HSE06 gives Hf2TiO6 (space group Pbcn) a computed smallest direct band-gap energy E_g,dir of 5.15 eV and a computed band-gap energy (incl. SOC) of 5.12 eV.

r2SCAN+rVV10 gives the (131) surface of Zr3TlS (space group Cmcm) a surface energy γ of 1.59 J m-2.

r2SCANh predicts that AgPbSbTe3 (space group P3m1) has a computed electronic band gap of 0.66 eV.

r2SCAN+rVV10 gives PtSbSe (space group P213, #198) a magnetic moment of 0.00 μB per atom.

HSE06 gives KNaCl2 (space group R-3m) a computed smallest direct band-gap energy E_g,dir of 6.44 eV.

G0W0 with spin-orbit coupling predicts that AlGa2N3 (space group Imm2, #44) has a computed electronic band gap of 4.19 eV. When AlGa2N3 (alloy, P63mc) is measured, the band gap is 4.09 eV (film, photoluminescence peak).

RPA, on RPBE's structures predicts that the (11-21) surface of Sc2NbB6 (space group P6/mmm) has a CO adsorption energy E_ads calculated within the random-phase approximation (RPA) of -1.59 eV.

r²SCAN gives SrCd4Ge2 (space group Cmmm) a bulk modulus B_0 of 56 GPa.

r²SCAN predicts that Nb3P (space group P42/n, #86) (spin-unpolarized) has an atomic volume of 16.4 Å³ per atom.

HSE06 gives trirutile-type Ta2MgO6 an atomic volume of 11.4 Å³ per atom. Measurements on Ta2MgO6 (P42/mnm) find a volume of 11.38 Å³/atom (diffraction).

the study of doping limits (r2SCAN+rVV10, against HSE06's band edges) predicts that ZnHg2Se3 (space group Cc, #9) has a depth of the n-type pinning level below the bottom of the conduction band of -0.61 eV, a lowest Fermi level attainable by p-type doping, referenced to the VBM of -0.14 eV and a doping limit (lesser of n-type and p-type) of -0.61 eV.

r²SCAN gives an Al interstitial defect in In6Cd3Mg2 (space group P-1, #2) (remark: with the framework broken) an interstitial aluminum binding energy of -0.74 eV.

r²SCAN gives Er2Ra3O5I2 (space group I4/mmm, #139) an atomic volume of 24.1 Å³ per atom.

RPBE gives Ag5PtLa6 (010) (space group Cmmm, #65) (slab: large) a ΔE_H2O* (RPBE) of -0.49 eV, a ΔE_NH3* (RPBE) of -0.53 eV and a H2O adsorption energy minus NH3 adsorption energy using the RPBE functional of 0.04 eV.

r2SCAN+rVV10 predicts that CdPtCa (space group Pnma, #62) has a formation energy per atom of -0.76 eV per atom.

r²SCAN gives the (011) surface of BaTeS3 (space group Pnma) a r2SCAN energy change on adsorption of H2 without dissociation of -0.06 eV.

r²SCAN predicts that Cr2VC2 (space group Cmcm, #63) has a theoretical density of 6.17 g/cc, an E_compound − E_competing phases of 78 meV/atom, an atomization energy per atom of 5.53 eV per atom and a DOS at E_F of 0.59 per eV per atom.

r2SCAN, against HSE06's band edges gives Ga substituting for Si in GeSiO4 (space group P3121, #152) an energy of the defect's acceptor level (E_VBM = 0) of 2.40 eV and a depth of the defect's deepest level from the nearer band edge of 2.40 eV.

r2SCAN+rVV10 gives a neutral Ag vacancy in InCdAgSe3 (space group Cm, #8) a M_tot(with vacancy) − M_tot(pristine) of 0.00 Bohr magnetons.

r²SCAN gives CuGd2O4 (103) (space group I4/mmm, #139) (remark: may be polar) a surface energy γ of 1.25 J m-2.

r²SCAN predicts that LuLi3Br6 (space group C2, #5) has a magnetic moment of 0.00 μB per atom.

r²SCAN predicts that Ga4CoLu2Ge2 (116) (space group I4/mmm, #139) (spin-unpolarized) has a work function Φ of 4.19 eV.

r2SCAN+rVV10 gives Ga4HgAs4Se (space group R3m, #160) a formation energy per atom of -0.40 eV per atom.

r²SCAN gives Al7InAg16B8O32 (space group I-4, #82) (temperature: 300, carriers: holes, doping: 19) a longitudinal modulus C_L as entered in AMSET of 208 GPa.

r²SCAN gives In3Ca8 (space group P-1, #2) a theoretical density of 3.01 g/cc, an E_compound − E_competing phases of -10 meV/atom, an atomization energy per atom of 2.59 eV per atom and a DOS at E_F of 0.32 per eV per atom.

r²SCAN predicts that AgLa3N (space group Cmcm, #63) has an atomic volume of 26.3 Å³ per atom.

r2SCAN+U predicts that Ti3CaO7 (space group Pnma, #62) has a formation energy per atom of -3.27 eV per atom.

r2SCAN+rVV10 gives Al6Ge5 (space group R-3c, #167) a modulus of rigidity of 50 GPa and a Young's modulus of elasticity of 123 GPa.

a hydrogen-like model (on r2SCAN+rVV10's band mass) gives Cl substituting for Se in skippenite (Bi2TeSe2) (remark: a hydrogen-like estimate) a HSE06 donor ionization energy of 0.00 eV and a deepest defect level from the nearest band edge (HSE06) of 0.00 eV.

r2SCAN+rVV10 gives SnZnAg2TeS3 (space group Cm, #8) an atomic volume of 24.4 Å³ per atom.

r²SCAN predicts that spinel CdY2Se4 has a formation energy per atom of -1.78 eV per atom.

r²SCAN gives ZnMoN2 (space group P63mc) a theoretical density of 7.49 g/cc, an E_compound − E_competing phases of 8 meV/atom and an atomization energy per atom of 4.60 eV per atom.